First-principles data

In the lab, W0.5Mo0.5S2 (alloy, P63/mmc) shows a band gap of 1.4 eV (photoluminescence at ambient conditions). With HSE06@PBE, we obtain for ordered W0.5Mo0.5S2 (Pm) a theoretical energy gap of 1.3 eV.
Calculations on ordered MgS0.25Se0.75(11-20) (P-6m2) (slab thickness = 4.5 Å) with HSE06@PBE yield a theoretical energy gap of 3.5 eV.